Calculated properties

[DFT-PBEsol] palladium (Pd) [Fm-3m], (001) slab, d_slab = 7.8 Å: average distance from each atom to its closest neighbor = 2.722 angstrom, film thickness (nucleus to nucleus) = 5.739 angstrom, minimum atomic pair distance r_min = 2.722 angstrom
[DFT-PBEsol] Ni3Pd [Pmmn], (100) slab, d_slab = 8.3 Å: average distance from each atom to its closest neighbor = 2.478 angstrom, film thickness (nucleus to nucleus) = 6.325 angstrom, minimum atomic pair distance r_min = 2.458 angstrom
[DFT-PBE] B20 MnSi [P213]: average DOS within approximately ±0.2 eV of the Fermi level = 0.624 states/eV per atom, near-EF spin polarization = -47.09 %, maximum local spin moment = 0.996 μ_B [measured: ordered moment 0.4 μB (cubic B20, for Mn, 0 K)]
[rev-vdW-DF2] alpha-GeSe [Pnma], neutral Ge vacancy, 32-atom cell: calculated widest band gap in the vicinity of the Fermi level = 0.741 eV, calculated energy separation between the highest filled and lowest empty states = 0.000 eV [measured: undoped GeSe (orthorhombic, Pnma): band gap 1.16 eV]